DFT results

| Crystal | Space group | Theory | Result | expt. |
|---|---|---|---|---|
| Zr2NCl | P-6m2 | LDA | density of states within about 0.2 eV of the Fermi energy 0.369 states/eV per atom; mean Fermi velocity ⟨v_F⟩ 3.957 10⁵ m/s | - |
| AsCdO6V | P-1, no. 2 | LDA | volume per atom 11 Å3/atom | - |
| LiAg2Al | Fm-3m | PBEsol | single-crystal elastic constant C44 63.53 GPa; direction-averaged ω_p 8.422 eV; directionally averaged resistivity–mean free path product 8.648 10⁻¹⁶ Ω m²; Poisson's ratio (Voigt–Reuss–Hill average) 0.310; polycrystalline longitudinal elastic wave velocity v_l 4.466 km/s; S-wave velocity of the polycrystalline material 2.344 km/s | - |
| LaAlO3 (lanthanum aluminate) | P3m1, no. 156 | HSE06@PBE | theoretical VBM–CBM gap 3.5 eV | LaAlO3 (R-3c): band gap = 5.6 eV (single crystal, optical measurement) |